Simulation summary

formula; symmetry; system; experiment; theory; remark; result
GeMoO₃; -; 2D slab; -; DFT-PBE; -; E_vac − E_F 4.8 eV
Pb2TiSnO6; I4/m; -; -; SevenNet-0 (machine-learned potential); -; enthalpy of formation -1.9 eV/atom
PtNiGe; I-4m2; -0.75% biaxial strain in the (001) plane; -; DFT-PBE; -; "lattice parameter a 3.840 Å; c 6.278 Å; density 11.71 g/cm^3; average nearest-neighbor distance 2.480 Å; d_min(Ge–first shell) 2.480 Å; largest Ge–ligand distance in the first coordination shell 2.480 Å"
ordered Ge₀.₂₅Si₀.₇₅O₂; #12; +2.25% equibiaxial strain in (010); -; PET-MAD-S 1.6 (machine-learned potential); -; cell volume per atom 8 Å3/atom
NbMoSe2S2; P3m1; -; -; GFN1-xTB (tight binding); -; electronic DOS in a window of about ±0.2 eV centered on the Fermi energy 0.780 states/eV per atom
BiNi; #194; using the BiPd cell parameters; -; r2SCAN+rVV10; -; "electronic DOS in a window of about ±0.2 eV centered on the Fermi energy 0.697 states/eV per atom; average Fermi velocity 5.713 10⁵ m/s; largest atomic spin magnetic moment 0.005 Bohr magnetons"
GeInSbTe₄; -; 2D slab; -; HSE06@PBE; -; computed direct band gap 1.093 eV
MgVHg₆; #187; -; -; BLYP; -; "electronic DOS in a window of about ±0.2 eV centered on the Fermi energy 0.677 states/eV per atom; DOS spin polarization near E_F 38.70 %; largest atomic spin magnetic moment 2.703 Bohr magnetons"
MgMnS2; Cm; -; -; SCAN; not the ground state; net magnetization 1.2 μB/atom
B2 ruthenium aluminide; #221; -; volume 13.39 Å³/atom (diffraction); revPBE; -; cell volume per atom 14 Å3/atom
VGe₂Sb; #156; -; -; optB88-vdW; -; electronic DOS in a window of about ±0.4 eV centered on the Fermi energy 0.662 states/eV per atom
GaAlO3; R3m; -0.8% biaxial strain in the (11-20) plane; -; MACE-MPA-0 (machine-learned potential); -; cell volume per atom 10 Å3/atom
LiIn₃; #221; -; -; DFT-PBEsol; -; electronic DOS in a window of about ±0.2 eV centered on the Fermi energy 0.422 states/eV per atom
Ni₉Ga₃C; #123; -0.75% equibiaxial strain in (001); -; DFT-PBE; -; "total energy per atom referenced to zero strain 0.916 meV atom⁻¹; direction-averaged in-plane stress σ_ip (positive for tension) -1.673 GPa"
Sc₂AlN₃; #71; -; -; mBJ; -; computed direct band gap 2.521 eV
Fe₂PtNi₉; #65; under uniaxial strain of +0.8% in the [100] direction; -; DFT-PBEsol; -; computed energy band gap 0.0 eV
Hf2CN; C2/m; -3% uniaxial strain along [100]; -; DFT-PBEsol; -; "electronic DOS in a window of about ±0.4 eV centered on the Fermi energy 0.202 states/eV per atom; total energy per atom referenced to zero strain 15.50 meV atom⁻¹; applied uniaxial stress (σ > 0 for tension) -13.48 GPa"
Nb₂Mn₄FeCo; #1; -; -; DFT-PBE; -; enthalpy of formation 0.1 eV/atom
ordered Mg₀.₃₇₅Cd₀.₁₂₅Zn₀.₅O; #6; -; -; r2SCAN+D3(BJ); -; conduction-band effective mass 0.25 m0
Mo6SnS8; R-3; -; volume 18.54 Å³/atom (diffraction); DFT-PBEsol; -; cell volume per atom 18 Å3/atom
NbMoRuCo; #47; +1% equibiaxial strain in (100); -; DFT (LDA); -; cell volume per atom 14 Å3/atom
tetradymite-type Sb2SeTe2; R-3m; -; -; DFT (LDA); -; enthalpy of formation -0.2 eV/atom
PbCdSe2; R-3m; +1.5% biaxial strain in the (0001) plane; -; DFT-PBEsol; -; cell volume per atom 26 Å3/atom
Sc2Ge2Te5; P-3m1; +0.5% biaxial strain in the (11-20) plane; -; r2SCAN+rVV10; -; "lattice parameter a 4.184 Å; c 17.17 Å; density 5.590 g/cm^3; average nearest-neighbor distance 2.910 Å; d_min(Sc–first shell) 2.841 Å; largest Sc–ligand distance in the first coordination shell 3.090 Å"